Calculated properties

We ran PBEsol on orthorhombic Al3Pd5 (space group #55) (-3% biaxial strain in the (010) plane) and found that its average DOS within approximately ±0.4 eV of the Fermi level is 0.286 states/eV per atom, its strain energy E_s is 25.58 meV atom⁻¹ and its average in-plane normal stress (+ tensile, − compressive) is -9.880 GPa.
When tetragonal GeSi3 (space group #115) (+2% biaxial strain in the (100) plane, other dimensions held) is calculated with GFN1-xTB (tight binding) (remark: without LO-TO splitting), the maximum zone-center phonon frequency (no LO-TO splitting) is 408 cm-1. Experiment gives Si0.75Ge0.25 (diamond-type random alloy, Fd-3m) a highest zone-centre phonon of 502 cm⁻¹ (film, 300 K, Raman scattering).
We ran HSE06@PBE on rhombohedral ZnK4P2 (space group #166) and found that its computed direct gap E_g,dir is 1.641 eV.
When tetragonal CaBaF4 (space group #123) (+3% biaxial strain in the (001) plane, other dimensions held) is calculated with r2SCAN, the strain energy E_s is 11.79 meV atom⁻¹ and the average in-plane normal stress (+ tensile, − compressive) is 4.184 GPa.
We ran LDA on monoclinic YCuCl4 (space group #10) (remark: doubtful) and found that its conduction-band effective mass is 1.46 m_e.
We ran PBE on WMoN2 (space group Pmm2) (-1.5% uniaxial strain along [001], other dimensions held) and found that its average DOS within approximately ±0.2 eV of the Fermi level is 0.522 states/eV per atom, its mean Fermi velocity ⟨v_F⟩ is 5.462 10⁵ m/s, its strain energy E_s is 4.642 meV atom⁻¹ and its σ_uniaxial (tensile > 0) is -9.591 GPa.
We ran PBE on a 2D form of WTaSe4 (+4.8% uniaxial strain along a shortest lattice vector) and found that its in-plane lateral strain is -1.300 %.
When zinc-blende copper(I) chloride (space group #216) (+2% uniaxial strain along [001]) is calculated with GW (G0W0 from PBE), the computed VBM–CBM gap is 1.67 eV. When unstrained CuCl (F-43m) is measured, the band gap is 3.35 eV (298 K, direct).
When Mg2Hg2SeTe3 (space group Pm) is calculated with PBEsol, the density ρ is 5.843 g cm⁻³, the mean nearest-neighbour distance is 2.703 angstrom, the a-axis length is 7.757 angstrom, the b is 4.529 angstrom, the c lattice constant is 7.828 angstrom and the lattice angle β of the conventional cell is 109.6 °.
We ran r2SCAN on cubic BST50 (space group #225) (+0.5% uniaxial strain along [110]) and found that its density ρ is 5.567 g cm⁻³, its mean nearest-neighbour distance is 2.143 angstrom, its shortest bond length from O to its first coordination sphere is 1.976 angstrom, its distance from oxygen to the furthest atom in its first coordination sphere is 1.983 angstrom and its mean ε_trans is -0.113 %.
We ran PBEsol on tetragonal NbTiCN (space group #123) (on the lattice of ZrNbCN) and found that its average DOS within approximately ±0.2 eV of the Fermi level is 0.441 states/eV per atom and its mean Fermi velocity ⟨v_F⟩ is 6.507 10⁵ m/s.
We ran LDA on orthorhombic LiYS2O8 (space group #38) (remark: doubtful) and found that its conduction-band effective mass is 1.30 m_e.
When trigonal Al2AsSb (space group #156) (on the lattice of Ga2AsSb) is calculated with PBEsol, the mean nearest-neighbour distance is 2.508 angstrom and the average Al-site bond length (4 nearest neighbors) is 2.556 angstrom.
We ran PET-OMat-S (machine-learned potential) on pyrite-type zinc diselenide and found that its ΔE_f is -0.33 eV/atom.
We ran PBE on tetragonal lithium zinc antimonide (space group #129) (+0.5% biaxial strain in the (100) plane) and found that its volume per atom is 21.1 A^3/atom.
We ran PBEsol on monoclinic Cd6S3Se2Te (space group #8) (-1.5% uniaxial strain along [001]) and found that its volume per atom is 27.3 A^3/atom.
We ran PET-OMAD-S (machine-learned potential) on rhombohedral GeSi4 (space group #160) (+1% biaxial strain in the (10-10) plane) and found that its strain energy E_s is 2.198 meV atom⁻¹ and its average in-plane normal stress (+ tensile, − compressive) is 1.682 GPa.
When tetragonal AlGa2PAs2 (space group #119) is calculated with TPSS, the computed VBM–CBM gap is 1.38 eV.
We ran rSCAN on CsCl-type thallium iodide (remark: doubtful: it includes the strain energy of another functional's geometry) and found that its structural energy difference relative to the Cmcm form is 22.06 meV atom⁻¹.
When hexagonal Ga3In2Sc3 (space group #187) (-1% uniaxial strain along [0001]) is calculated with LDA, the mean ε_trans is 0.313 %.
When tetragonal bismuth scandate (space group #99) is calculated with rev-vdW-DF2, the ΔE_f is -2.48 eV/atom.
We ran PBE on hexagonal tungsten mononitride (space group #186) (-3.6% biaxial strain in the (0001) plane, other dimensions held) (remark: without LO-TO splitting) and found that its maximum zone-center phonon frequency (no LO-TO splitting) is 797 cm-1.
When cubic Co2Hf (space group #227) (-1.5% biaxial strain in the (001) plane) is calculated with PBEsol (remark: doubtful), the net spin moment is 0.14 μ_B/atom.
We ran PBE+D3 on ZnGeN2 (space group R3m) (+2% uniaxial strain along [0001]) and found that its volume per atom is 12.1 A^3/atom. In the lab, unstrained ZnGeN2 (Pna21) shows a volume of 11.40 Å³/atom (diffraction).